Within GGA-PBEsol, the (11-20) surface of PbMn2O6 [P-31m] (9.8 Å film) (remark: not the ground state) is found to have a density of states within about 0.2 eV of the Fermi level of 0.238 states/eV per atom, a spin polarisation near the Fermi level of 40.36 % and a largest spin moment on one atom of 2.271 μB.

Within GGA-PBEsol, PtI2Br [C2/c] is found to have an energy of mixing from PtI3 and PtBr3 in the C2/c structure of 20.38 meV/atom.

Within HSE, tin at the silicon position in Ti3SiN2 [P63/mmc] (1 in 8) is found to have a substitution energy of 1.08 eV.

an YRhAu2(100) slab [I4/mmm] (6.0 Å film) was studied in LDA, where its work function equals 4.54 eV.

Ca5ZnPb3 [P63/mcm] was studied in HSE03, where its calculated band gap equals 0.00 eV.

Ca2Cu4Ga3Si [P-4m2] was studied in PBEsol+D3, where its density of states within about 0.4 eV of the Fermi level equals 0.406 states/eV per atom.

a B-type lutetia(100) slab (11.2 Å film) was studied in GGA-PBEsol, where its calculated smallest direct gap equals 3.302 eV. Measurements on bulk Lu2O3 (Ia-3) find a band gap of 5.79 eV (optical spectra).

Within r²SCAN+SOC, indium at the tin position (5-fold site) in SrRh2Sn2 [Cmme] (1 in 12) is found to have a density of states within about 0.4 eV of the Fermi level of 0.514 states/eV per atom.

Within r²SCAN, silver at the copper position in Ti3Co2Cu3 [P-62m] (1 in 9) is found to have a density of states within about 0.4 eV of the Fermi level of 0.621 states/eV per atom.

Within GGA-PBEsol, nickel at the rhodium position in Cr3Si-type Nb3Rh (1 in 8) is found to have a density of states within about 0.4 eV of the Fermi level of 0.943 states/eV per atom.

Within GGA-PBEsol, a NaRhS2(11-20) slab [P-3m1] (3.6 Å film) (remark: doubtful) is found to have a work function of 4.92 eV.

Within HSE, neutral antisite aluminum on the niobium sublattice (site 4 of 5) in TiNb12Al3 [Pmmm] (32-atom cell, from the pure elements) (remark: doubtful: it includes the strain energy of another functional's geometry) is found to have a defect formation energy of -0.26 eV.